Q: What does DFT-PBEsol give for TaNbN2 (P-6m2) (+1.5% biaxial strain in the (0001) plane)?
A: The mean atomic volume is 10.7 Å3/atom.

Task: estimate the MACE-MPA-0 (machine-learned potential) result for an atomically thin sheet of NbPdS$_6$Ta (biaxial in-plane strain ε = +2%).
Answer: energy relative to the unstrained structure 10.80 meV per atom and mean normal membrane stress (tension positive) 2.507 N/m

Q: What does PW91 give for B$_2$CNi$_2$Y (I4/mmm, No. 139)?
A: The mean atomic volume is 10.9 Å3/atom.

Task: estimate the PBE0 result for antiferrodistortive O$_3$SrTi ((001) biaxial strain, ε = -3%).
Answer: theoretical band gap 4.32 eV
In experiments on unstrained O3SrTi (perovskite, I4/mcm), the band gap is 3.22 eV (single crystal, 8 K, photoluminescence).

Q: What does DFT-PBEsol give for Si2CGe (I-42d) (+1.5% biaxial strain in the (100) plane)?
A: The energy relative to the unstrained structure is 4.749 meV per atom and the average in-plane stress (tensile positive) is 3.530 GPa.

Q: What does DFT (LDA) give for Cd$_2$Co$_3$N$_2$Ni$_3$ (Pmmm, No. 47)?
A: The net magnetic moment μ is 0.19 μB/atom.

Task: estimate the DFT (r2SCAN) result for antifluorite K$_2$Se (+3% biaxial strain parallel to (001), zero out-of-plane strain).
Answer: energy relative to the unstrained structure 7.977 meV per atom and average in-plane stress (tensile positive) 1.115 GPa

Q: What does DFT-PBE give for Y2C2N4O (C2/c) (remark: doubtful)?
A: The harmonic mean of the directional hole effective masses is 1.605 m_e.

Q: What does DFT (LDA) give for β1-NiZn (P4/mmm, No. 123)?
A: The mean density of states in a window of roughly ±0.2 eV centred on E$_F$ is 0.295 states/eV per atom.

Q: What does DFT-PBEsol give for TiSiCSn (Pmn21)?
A: The mean atomic volume is 15.2 Å3/atom.

Q: What does DFT-PBEsol give for Si$_3$Sn$_2$ (C2/m, No. 12) ([001]–[010] shear strain: +3.6%)?
A: The energy relative to the unstrained structure is 4.993 meV per atom and the shear stress τ is 1.776 GPa.

Task: estimate the DFT-PBEsol result for Co$_2$IrPt (I$\bar{4}$m2, No. 119) ((100) biaxial strain, ε = -0.5%).
Answer: length of lattice vector c 7.412 Å, ρ 16.83 g/cm^3, ⟨d$_{NN}$⟩ 2.593 Å, shortest Pt nearest-neighbour distance 2.593 Å, longest center-to-vertex distance in the Pt coordination polyhedron 2.611 Å and out-of-plane strain normal to (100) 0.557 %

Q: What does DFT-PBE give for Y3Ni4In4 (Immm)?
A: The net magnetic moment μ is 0.00 μB/atom.

Task: estimate the PBE+D3(BJ) result for MoS$_2$Se$_2$V (P3m1, No. 156) ((0001) biaxial strain, ε = +1.5%).
Answer: mean atomic volume 18.5 Å3/atom

Q: What does PET-MAD-S 1.6 (machine-learned potential) give for MoWSe4 (P-6m2) (remark: doubtful: it includes the strain energy of another functional's geometry)?
A: The formation energy is -0.66 eV/atom.

Q: What does DFT (r2SCAN) give for N$_2$VW (P4/mmm, No. 123) (with the lattice vectors of ZrVN$_2$) (remark: doubtful)?
A: The net magnetic moment μ is 0.36 μB/atom.

Q: What does DFT (LDA) give for AlAs$_5$In$_4$ (R3m, No. 160)?
A: The mean atomic volume is 26.7 Å3/atom.

Task: estimate the SevenNet-0 (machine-learned potential) result for AlAsInSb (Pm, No. 6) (remark: without LO-TO splitting).
Answer: highest Γ-point phonon frequency 301 cm-1

Task: estimate the vdW-DF-cx result for 2H-SiC (P63mc) (started as wurtzite) (remark: doubtful: it includes the strain energy of another functional's geometry).
Answer: energy relative to the R3m phase 5.55 meV per atom

Task: estimate the DFT-PBEsol result for an atomically thin sheet of GaP.
Answer: ⟨d$_{NN}$⟩ 2.452 Å, vertical distance between the top and bottom atoms 2.973 Å, a-axis length 3.901 Å and average of the 4 shortest interatomic distances from the Ga site 2.452 Å

Task: estimate the PET-OMat-S (machine-learned potential) result for Fe$_2$HfO$_6$Pb (R3, No. 146).
Answer: stiffness matrix element C44 42.73 GPa, ν (Hill average) 0.323, longitudinal sound speed in the polycrystalline material 5.052 km s⁻¹, polycrystalline shear wave velocity 2.583 km s⁻¹ and Debye temperature (elastic) 371.5 K

Q: What does DFT-PBEsol give for PdNi2 (C2/c) (+0.8% biaxial strain in the (010) plane)?
A: The net magnetic moment μ is 0.58 μB/atom.

Task: estimate the PBE+SOC result for O$_3$W (Pm$\bar{3}$m, No. 221).
Answer: theoretical E$_g$^dir 1.388 eV
Measurements on O3W (P21/c) find a smallest direct gap of 3.5 eV (direct optical gap, photoelectrochemical).

Q: What does DFT (LDA) give for Al$_3$O$_6$Sc (P$\bar{3}$m1, No. 164) (4 GPa)?
A: The harmonic mean of the directional hole effective masses is 0.807 m_e.